We ran HSE06 on CuAlBr4 (space group I-4) and found that its bulk modulus B is 6 GPa.
When Zr2AuCd (space group P4mm) is calculated with SevenNet-0 (machine-learned potential), the bulk modulus B is 95 GPa.
When K2CdO2 (space group I4/mmm) is calculated with PBEsol, the bulk modulus B is 32 GPa.
When Nb2SiP (space group P4mm) is calculated with PET-OMat-S (machine-learned potential), the bulk modulus B is 153 GPa.
When Zr2PSeS (space group P2/m) is calculated with rVV10, the bulk modulus B is 51 GPa.
We ran rVV10 on Pd2Sn2Se5S (space group Cm) and found that its bulk modulus B is 30 GPa.
When LuNbO4 (space group Cmc2_1) is calculated with MACE-MPA-0 (machine-learned potential), the bulk modulus B is 113 GPa.
When NaRhS2 (space group P-3m1) is calculated with PET-OMat-S (machine-learned potential), the bulk modulus B is 68 GPa.
We ran PET-OMAD-S (machine-learned potential) on Zr2SiGeO8 (space group I-4m2) and found that its bulk modulus B is 205 GPa.
We ran EAM (force field) on PtAgCu2 (space group I4/mmm) and found that its bulk modulus B is 142 GPa.
When Cd2Hg4TeS3Se2 (space group P1) is calculated with Stillinger-Weber (force field), the bulk modulus B is 57 GPa.
We ran PBEsol on rock-salt YS (space group Fm-3m) and found that its bulk modulus B is 105 GPa. Measurements on it find a bulk modulus of 96.9 GPa (single crystal, sound velocity at 30 MHz).
We ran PET-MAD-S 1.6 (machine-learned potential) on MgTiPdIn (space group F-43m) and found that its bulk modulus B is 94 GPa.
When BiInO3 (space group R3c) is calculated with PET-OMAD-S (machine-learned potential), the bulk modulus B is 99 GPa.
When Fr2NaAlF6 (space group Fm-3m) is calculated with LDA+SOC, the bulk modulus B is 50 GPa.
We ran HSE06 on Zr2MoPt (space group Fm-3m) and found that its bulk modulus B is 181 GPa.
We ran rVV10 on InGaTeS2 (space group Cmc2_1) and found that its bulk modulus B is 34 GPa.
When V2Mo (space group P-3m1) is calculated with PBEsol, the bulk modulus B is 224 GPa.
We ran PBEsol on Ta3Co5 (space group Cmmm) and found that its bulk modulus B is 253 GPa.
When Sr3Fe2PbO9 (space group P-3m1) is calculated with PBEsol (remark: doubtful: it relaxed to a cell whose proportions differ from the given one's by over 8%), the bulk modulus B is 78 GPa.
We ran rVV10 on Hg3As2Br2 (space group P-1) and found that its bulk modulus B is 23 GPa.
When Rh4NiRuAl6 (space group I4/mmm) is calculated with PBEsol, the bulk modulus B is 207 GPa.
We ran PET-OMat-S (machine-learned potential) on HgZn3S2Se2 (space group Pmm2) and found that its bulk modulus B is 57 GPa.
We ran PBEsol on LaRhAu2 (space group I4/mmm) and found that its bulk modulus B is 132 GPa.
We ran PBEsol on K2Sn2TeSe5 (space group P1) (remark: doubtful: it relaxed to a cell whose proportions differ from the given one's by over 8%) and found that its bulk modulus B is 13 GPa.
When AlGa3S2Te4 (space group P1) is calculated with PBEsol, the bulk modulus B is 26 GPa.
We ran PET-OMAD-S (machine-learned potential) on CsSbO2 (space group C2/c) and found that its bulk modulus B is 22 GPa.
We ran PBEsol on Hg4STe3 (space group Cm) and found that its bulk modulus B is 44 GPa.
We ran HSE06 on Sc2GeTe (space group P63/mmc) and found that its bulk modulus B is 74 GPa.
When Sr3La4O9 (space group R32) is calculated with PBEsol, the bulk modulus B is 100 GPa.
When BeS (space group P4_2/mnm) is calculated with PBEsol, the bulk modulus B is 89 GPa. As measured, BeS (F-43m) has a bulk modulus of 105 GPa.
We ran PBEsol on ScZr3 (space group P-6m2) and found that its bulk modulus B is 87 GPa.